Cs3SbBr6 (space group R-3c) | r2SCAN+rVV10 | volume 42.6 Å³ per atom
SnTi2B (space group R-3m, #166) | the RPA on formation and cohesion (on PBEsol's orbitals) (remark: from hcp Ti and white Sn) | formation energy by the RPA -0.59 eV per atom
NiNa2P2O7 (space group P-1, #2) | r²SCAN | density 3.43 g/cm³ | energy above competing phases 21 meV/atom | cohesive energy 5.01 eV/atom
LiBeBO3 (space group P-6) | r²SCAN | volume 8.0 Å³ per atom [expt.: LiBeBO3 (P-1): volume 8.54 Å³/atom (293 K, diffraction)]
LaKCs2Cl6 (space group Fm-3m, #225) | r²SCAN | density 2.88 g/cm³ | energy above competing phases 35 meV/atom | cohesive energy 3.87 eV/atom
zinc metasilicate (ZnSiO3) (space group Cmme, #67) | r²SCAN | formation energy -2.44 eV per atom [expt.: ZnSiO3 (phase not stated): formation enthalpy -294.6 kcal/mol (298 K)]
BBi3N (space group P2, #3) | r²SCAN | density 8.29 g/cm³ | energy above competing phases 34 meV/atom | cohesive energy 4.08 eV/atom | states at Fermi level 0.051 per eV per atom
radium difluoride (RaF2) (space group Fm-3m, #225) | r2SCAN0 | formation energy -4.15 eV per atom
Ca3V2N5 (space group I4/mmm) | r²SCAN | formation energy -1.25 eV per atom
NbCsCl3 (space group P-6m2, #187) | r2SCAN+rVV10 | formation energy -1.78 eV per atom
Ga3IrU2 (space group Pmma, #51) | GGA-PBE | density 13.18 g/cm³ | energy above competing phases 72 meV/atom | cohesive energy 4.96 eV/atom | states at Fermi level 1.34 per eV per atom
CoLu2Ge2 (space group C2/m, #12) | r²SCAN | density 10.03 g/cm³ | energy above competing phases 12 meV/atom | cohesive energy 4.96 eV/atom | states at Fermi level 0.48 per eV per atom
SnMnCo2 (space group Fm-3m, #225) | r²SCAN | volume 13.2 Å³ per atom [expt.: volume 13.57 Å³/atom (diffraction)]
zirconium(I) chloride (ZrCl) (space group P-3m1, #164) | PET-MAD, harmonic (on a structure that the potential relaxed and DFT didn't) | lowest optical phonon at Γ (negative if imaginary) by a learned potential 71 cm⁻¹ | highest phonon at Γ without the LO shift by a learned potential 297 cm⁻¹ | lowest phonon among the waves that double the cell (negative if imaginary) by a learned potential 14 cm⁻¹ | most imaginary phonon (negative, or 0 if there is none) by a learned potential 0 cm⁻¹ | top of the phonon spectrum by a learned potential 302 cm⁻¹ | mean phonon frequency by a learned potential 177 cm⁻¹
Na3ZnO(PO4) (space group Pna21) | r²SCAN | density 3.13 g/cm³ | energy above competing phases 45 meV/atom | cohesive energy 4.41 eV/atom
CuMn2H4 (space group Fd-3m, #227) | r²SCAN | density 5.67 g/cm³ | cohesive energy 2.74 eV/atom | states at Fermi level 0.34 per eV per atom